cotunnite-type PbBr2 (space group Pnma) / r2SCAN+SOC / volume 32 Å³ per atom; vs observed: volume 30.34 Å³/atom (diffraction)
ordered Ga₀.₅Al₀.₅P (space group P3m1), -1% uniaxial strain along [1-100] / DFT-PBE / volume 21 Å³ per atom
LaAlO3 (space group R-3) / SevenNet-0 (machine-learned potential) / volume 13 Å³ per atom; vs observed: LaAlO3 (Pm-3m): volume 11.08 Å³/atom (diffraction)
AlTaN2O (space group C2/m) / SevenNet-l3i5 (machine-learned potential) / volume 12 Å³ per atom
TiTaAl6 (space group Cmmm), -1% biaxial strain in the (001) plane / PET-MAD-S 1.6 (machine-learned potential) / volume 15 Å³ per atom
W3Mo4 (space group R3m), +1.5% uniaxial strain along [0001] / DFT-PBEsol / volume 16 Å³ per atom
Tl3NSe3 (space group R3m) / SevenNet-l3i5 (machine-learned potential) / volume 27 Å³ per atom
NiAs (space group F-43m) / revPBE / volume 19 Å³ per atom; vs observed: NiAs (P63/mmc): volume 14.07 Å³/atom (diffraction)
Pb₂SnTiO₆ (space group P4/mmm) / DFT-PBEsol / volume 13 Å³ per atom
antiperovskite Co₃ZnN / MACE-MPA-0 (machine-learned potential) / volume 10 Å³ per atom
In3As2Sb (space group I-4m2) / MS2 / volume 30 Å³ per atom
ordered Sn₀.₅Ge₀.₅ (space group P6₃mc), +1.6% uniaxial strain along [11-20] / DFT (LDA) / volume 27 Å³ per atom